According to HSE06, Be2Ge3O8 in Pmn21 has a calculated least direct gap of 4.04 eV.
According to HSE06+D3, BaBiO2I in Pnma has a calculated least direct gap of 4.40 eV, a density of 7.09 g/cm³ and an energy above competing phases of 13 meV/atom.
At the r²SCAN level, ordered ZnTe0.5S0.5 in I-42d shows a calculated least direct gap of 2.00 eV.
According to r2SCANh, SrGa2Te4 in Fddd has a calculated least direct gap of 1.69 eV, a calculated band gap with spin-orbit coupling of 1.48 eV, a density of 5.18 g/cm³ and an energy above competing phases of -23 meV/atom. When SrGa2Te4 (I4/mcm) is measured, the band gap is 0.93 eV (powder, 295 K, diffuse reflectance).
According to HSE06, Zn3In2VO8F in Cmc21 has a calculated least direct gap of 3.54 eV and a density of 5.89 g/cm³.
According to HSE06, EuTiO3 in Pm-3m has a calculated least direct gap of 0.62 eV.
At the HSE06 level, Ba3SnO in P63/mmc shows a calculated least direct gap of 0.15 eV and a calculated band gap with spin-orbit coupling of 0.00 eV.
According to HSE06, Rb2(SeH)I in R3m has a calculated least direct gap of 4.17 eV and a calculated band gap with spin-orbit coupling of 4.00 eV.
At the HSE06 level, HfNS in P-3m1 shows a calculated least direct gap of 1.92 eV.
At the HSE06 level, ScSeBr in Pmmn shows a calculated least direct gap of 2.41 eV.
According to HSE06, As2TeO8 in P21/c has a calculated least direct gap of 3.34 eV, a calculated band gap with spin-orbit coupling of 3.35 eV, a density of 5.47 g/cm³ and an energy above competing phases of 54 meV/atom.
According to HSE06, YTiRuO6 in P21/m has a calculated least direct gap of 2.20 eV and a calculated band gap with spin-orbit coupling of 2.02 eV.
At the HSE06 level, TlAl3Te5 in P213 shows a calculated least direct gap of 1.56 eV.
According to HSE06+D3, (SOF3)(BF4) in R3m has a calculated least direct gap of 7.37 eV, a density of 2.41 g/cm³ and an energy above competing phases of 100 meV/atom.
At the HSE06 level, chalcopyrite CuBS2 shows a calculated least direct gap of 2.76 eV. Experiment gives CuBS2 (I-42d) an optical gap of 3.61 eV (at an unstated temperature, by diffuse reflectance, on a powder).
At the HSE06 level, Na3LiFeH6 in R-3c shows a calculated least direct gap of 3.73 eV.
According to HSE06, BeSiS3 in C222 has a calculated least direct gap of 3.33 eV.
According to HSE06, MgZn2N2 in I-4m2 has a calculated least direct gap of 2.56 eV, a density of 3.90 g/cm³ and an energy above competing phases of 19 meV/atom.
At the HSE06 level, Ba6CoSc2Ta3O18 in P-6m2 shows a calculated least direct gap of 3.47 eV and a calculated band gap with spin-orbit coupling of 3.37 eV.
According to HSE06, TiGe3O8 in Pmmm has a calculated least direct gap of 3.14 eV, a calculated band gap with spin-orbit coupling of 3.14 eV, a density of 5.70 g/cm³ and an energy above competing phases of 17 meV/atom.
At the r2SCAN+U level, Mg3Ni2Mn3O8 in R-3m shows a calculated least direct gap of 1.87 eV.
At the HSE06 level, CsKHg2Cd4Te7 in Cmm2 shows a calculated least direct gap of 1.70 eV, a calculated band gap with spin-orbit coupling of 1.52 eV, a density of 5.67 g/cm³ and an energy above competing phases of 18 meV/atom.
At the HSE06 level, Cs6CdIn6Sn6 in R-3 shows a calculated least direct gap of 0.99 eV and a calculated band gap with spin-orbit coupling of 0.97 eV.
According to HSE06, K2InGaSn4 in Cc has a calculated least direct gap of 1.19 eV.
According to HSE06, BeB2CN4 in Pmmn has a calculated least direct gap of 3.87 eV, a density of 1.88 g/cm³ and an energy above competing phases of 31 meV/atom.
At the HSE06 level, CsRbHfWB2O9 in P21 shows a calculated least direct gap of 5.78 eV.
According to HSE06, TlLaS2 in R-3m has a calculated least direct gap of 3.20 eV and a calculated band gap with spin-orbit coupling of 2.58 eV.
According to r2SCAN+rVV10, ordered BaGe2Te1.5Se3.5 in Ima2 has a calculated least direct gap of 0.99 eV.
At the HSE06 level, HgAl2SnP4 in I-4 shows a calculated least direct gap of 1.88 eV, a calculated band gap with spin-orbit coupling of 1.84 eV, a density of 4.56 g/cm³ and an energy above competing phases of 12 meV/atom.
At the HSE06 level, CaTa2NbON5 in P31 shows a calculated least direct gap of 3.01 eV and a density of 7.96 g/cm³.
According to HSE06, ordered Sn0.5Ge0.5O2 in Cmmm has a calculated least direct gap of 2.97 eV.
At the HSE06 level, TmRhZrRuTe2 in R3m (remark: 4f levels left out) shows a calculated least direct gap of 1.20 eV.